Computed values

formula; symmetry; case; functional; remark; result; expt.
titanium nickel silicide (TiNi14Si); C2/m; (001)-oriented surface; DFT (r2SCAN); on the TiNi8Si3 side of (001), N next to Ti, H to Ni and Ti; "activation barrier E_a for NH3(ads) dissociation calculated with the r2SCAN functional 0.92 eV; E_TS(NH3 dissociation, r²SCAN) -0.45 eV"; -
LaPtHg6; Cmmm; (010) surface; DFT (r2SCAN); -; E_vac − E_F 4.16 eV; -
LuAlF6; R-3; -; DFT (r2SCAN); -; "density 4.65 g/cm3; signed distance to the hull of all other phases (positive above) 29 meV/atom; atomization energy per atom 5.75 eV per atom"; -
PbMgI4; P2/m; -; r2SCAN+rVV10; -; "shear elastic modulus 9 GPa; elastic modulus 22 GPa"; -
AgPS3; C2/m; -; an optimally tuned hybrid (PBE-based, with a spin-orbit correction); -; theoretical difference between the minimum direct gap and the fundamental gap with the optimally tuned hybrid functional 0.29 eV; -
rhombohedral KNbO3; R3m; -; DFT (r2SCAN); -; volume 13.0 A^3/atom; KNbO3 (P4mm): volume 12.98 Å³/atom (diffraction)
pyrochlore In2O7Pt2; -; -; DFT (r2SCAN); -; volume 11.3 A^3/atom; -
AlLi13Si2Te4; P-4m2; -; r2SCAN+rVV10; -; theoretical VBM–CBM gap 0.65 eV; -
Co-Ni-Pt compound Co4Ni5Pt9; Cmmm; (191)-oriented surface; DFT (r2SCAN); on (191), O next to Co, H to Pt; "E_a(H2O(g) dissociative adsorption, r2SCAN) 0.10 eV; activation barrier E_a for H2O(ads) dissociation calculated with the r2SCAN functional 0.65 eV; E_TS(H2O dissociation, r²SCAN) 0.1 eV"; -
thallium yttrium scandium telluride (Tl2YScTe4); R-3m; -; r2SCAN+rVV10; -; K_0 37 GPa; -
yttrium aluminum carbide (YAl3C3); P63/mmc; -; r2SCAN+rVV10; -; K_0 169 GPa; -
Ag7F48FeSrV7; C2/m; -; r2SCANh; -; ΔH_f -2.62 eV per atom; -
magnesium zinc beryllium telluride (Mg3ZnBeTe5); P1; carriers: holes; HSE06 with spin-orbit coupling where it matters, averaged at 300 K, over all directions; -; average hole effective mass (HSE06) 0.68 m0; -
neodymium yttrium tantalum oxide (NdY2Ta3O12); C2/c; -; DFT (r2SCAN); 4f moments left out; net magnetization 0.00 μ_B/atom; -
lithium zinc indium sulfide (LiZn2InS4); I-4; (103)-oriented surface; r2SCAN+rVV10; -; surface energy γ 0.79 J/m2; -
luzonite-type In0.25Ga0.75N; -; -; hybrid DFT (HSE06); -; net magnetization 0.00 μ_B/atom; -
scandium titanium nitride (Sc2TiN3); I4/mmm; -; DFT (r2SCAN); -; ΔH_f -2.08 eV per atom; -
VMnP; Pnma; (013) surface; r2SCAN+rVV10; -; surface energy γ 2.27 J/m2; -
cesium zirconium selenide (CsZr9Se12); P-62m; -; DFT (r2SCAN); -; volume 26.0 A^3/atom; -
VSbO4; I41/amd; -; DFT (r2SCAN); -; net magnetization 0.00 μ_B/atom; -
4H-AsGa; P63mc; -; DFT (r2SCAN); -; theoretical VBM–CBM gap 0.93 eV; AsGa (F-43m): band gap 1.42 eV (300 K, bulk)
TlTiTe2; P-3m1; (10-10) surface; DFT (r2SCAN); -; surface energy γ 0.24 J/m2; -
kusachiite (Bi2CuO4); -; -; r2SCAN+U; -; "shear elastic modulus 28 GPa; elastic modulus 72 GPa"; -
BLa2N3; P21/c; -; DFT (r2SCAN); -; ΔH_f -1.46 eV per atom; -